Calculated properties

Ag1 Li1 O6 Ta2 [R3], point defect Sn_{Ta} (site 1 of 2), on 1 of 8 sublattice sites by r2SCAN -> calculated largest energy gap near the Fermi level 2.767 eV, calculated HOMO-LUMO gap 0.000 eV
SnSiO4 [P-421m] by HSEsol -> calculated largest energy gap near the Fermi level 4.062 eV, calculated HOMO-LUMO gap 4.062 eV
MoTe2, sheet by GLLB-SC -> calculated largest energy gap near the Fermi level 1.727 eV, calculated HOMO-LUMO gap 1.727 eV
rutile hafnium oxide, point defect N_{O}, on 1 of 16 sublattice sites by PBE+rVV10L -> calculated largest energy gap near the Fermi level 2.671 eV, calculated HOMO-LUMO gap 0.837 eV; vs experiment: undoped HfO2 (phase not stated): band gap = 5.6 eV
La2Y2Lu2O9 [P3m1], Cl substituting for O (next to 3 La and 1 Lu), 1 in 27 by PBE -> calculated largest energy gap near the Fermi level 2.450 eV, calculated HOMO-LUMO gap 0.613 eV
Al1 Ga1 In1 P3 [Cm] by PBE -> calculated largest energy gap near the Fermi level 1.476 eV, calculated HOMO-LUMO gap 1.476 eV
KInTe2 [I4/mcm] by r2SCAN -> calculated largest energy gap near the Fermi level 1.340 eV, calculated HOMO-LUMO gap 1.340 eV
As2Se3, I substituting for Se (site 1 of 3) in a sheet, 16.7% I by LDA (remark: doubtful) -> calculated largest energy gap near the Fermi level 0.575 eV
Mo3 Se4 Te4 W1 [Imm2], point defect Te_{i}^0, 24-site supercell by rVV10 -> calculated largest energy gap near the Fermi level 0.310 eV, calculated HOMO-LUMO gap 0.310 eV
Mg3 O8 Zn5 [Amm2], point defect V_{Zn}^0 (site 3 of 3), 32-site supercell by PBE -> calculated largest energy gap near the Fermi level 1.780 eV, calculated HOMO-LUMO gap 0.000 eV
Mg1 O3 Zn2 [P3m1] by r2SCANh -> calculated largest energy gap near the Fermi level 2.683 eV, calculated HOMO-LUMO gap 2.683 eV; vs experiment: Mg1 O3 Zn2 (alloy, P63mc): band gap = 3.99 eV (film, optical transmission)
S5 Se3 Sn4 [Pm] by PBE+D3 -> calculated largest energy gap near the Fermi level 0.589 eV, calculated HOMO-LUMO gap 0.589 eV; vs experiment: SnS1.25Se0.75 (alloy, P-3m1): optical gap = 1.71 eV (300 K, piezoreflectance)
Ge1 N8 Si3 Sn2 [Pm], point defect In_{Sn} (site 1 of 2), on 1 of 4 sublattice sites by PBEsol -> calculated largest energy gap near the Fermi level 1.987 eV, calculated HOMO-LUMO gap 0.000 eV
Ge5 Si9 [C2] by GFN1-xTB (tight binding) -> calculated largest energy gap near the Fermi level 0.336 eV, calculated HOMO-LUMO gap 0.336 eV
S1 Se3 W2, two-dimensional crystal by r2SCAN -> calculated largest energy gap near the Fermi level 1.834 eV, calculated HOMO-LUMO gap 1.834 eV
Sn4SSe7 [Pm], neutral S-on-Se antisite (site 2 of 7), 24-atom cell by LDA -> calculated largest energy gap near the Fermi level 0.412 eV, calculated HOMO-LUMO gap 0.412 eV
S3 Si2 Te1 [C2], point defect V_{S}^0 (site 1 of 2), 36-site supercell by WC -> calculated largest energy gap near the Fermi level 1.907 eV, calculated HOMO-LUMO gap 1.907 eV
Pb4 S2 Se1 Te1 [P2/m], point defect Te_{Se}^0, 32-site supercell by LDA -> calculated largest energy gap near the Fermi level 0.226 eV, calculated HOMO-LUMO gap 0.226 eV
wollastonite (calcium metasilicate) [P-1] by r2SCAN+rVV10 -> calculated largest energy gap near the Fermi level 5.416 eV, calculated HOMO-LUMO gap 5.416 eV
γ-HAlO2 [Cmc2_1], point defect V_{H}^0, 32-site supercell by HSEsol -> calculated largest energy gap near the Fermi level 5.206 eV, calculated HOMO-LUMO gap 1.622 eV, total spin magnetic moment of the cell 1 Bohr magnetons, maximum spin magnetic moment on a single atom 0.670 Bohr magnetons
Sc3InN4 [C2/m], Ga substituting for In, 1 in 4 by PBE0 -> calculated largest energy gap near the Fermi level 2.443 eV, calculated HOMO-LUMO gap 2.443 eV
tetragonal lanthanum oxychloride [P4/nmm], point defect N_{O}, on 1 of 8 sublattice sites by PBE -> calculated largest energy gap near the Fermi level 2.888 eV, calculated HOMO-LUMO gap 0.422 eV
Al2 Ga2 O8 Si1 [Cm], point defect Hg_{Al} (6-fold site), on 1 of 4 sublattice sites by PBEsol+D3(BJ) -> calculated largest energy gap near the Fermi level 1.547 eV, calculated HOMO-LUMO gap 0.000 eV
Bi1 Fe1 O2 S1 [P4mm], point defect F_{i}^0, 30-site supercell by HSE06 (remark: doubtful) -> calculated largest energy gap near the Fermi level 0.989 eV